Simulation summary

Formula; Symmetry; System; Method; Remark; Result; observed
zinc fluorotitanate; C2/m, #12; -; HSE06+BSE; -; "exciton binding energy (lowest direct state) 2.641 eV; lowest optically allowed excitonic transition energy 4.628 eV; n_BSE(589 nm) 1.659"; -
SnBeLi2Se4; I-4, #82; -; DFT (PBEsol); -; elastic-constant Debye temperature TD 239.2 K; -
PtSb2; Fm-3m; -; BEEF-vdW; -; lowest Γ-point phonon frequency excluding acoustic modes (imaginary reported as negative) 101.5 cm-1; -
Ruddlesden–Popper Hf2Ba3S7; I4/mmm, #139; -; vdW-DF-cx; -; direction-averaged hole mass mh (harmonic mean) 0.799 m_e; -
Mg2SrP2; I4/mmm, #139; -; SOGGA11; -; CBM effective mass 0.31 m_e; -
AgZnVO4; I-4; -; HISS; doubtful; direction-averaged hole mass mh (harmonic mean) 5.153 m_e; -
AuRb2Cl; Cmcm, #63; +1.2% uniaxial strain along [010]; DFT (r2SCAN); -; theoretical bandgap energy 0.68 eV; -
Al4CuRu; R-3m, #166; -; hybrid DFT (HSE06); -; lowest Γ-point phonon frequency excluding acoustic modes (imaginary reported as negative) 95.01 cm-1; -
Mg4SSe2Te; R3m, #160; -; DFT (PBEsol); -; static dielectric constant ε0 7.5; -
CsPH2; Imm2, #44; -; DFT (r2SCAN); -; theoretical bandgap energy 2.20 eV; -
antimony(III) selenide; P-3m1, #164; -; r2SCAN+rVV10; -; cell volume per atom 27.7 Å³ per atom; Sb2Se3 (Pnma): volume 27.09 Å³/atom (diffraction)
ZnCu2GeSe2Te2; Fmm2, #42; -; HISS; doubtful; theoretical bandgap energy 0.50 eV; -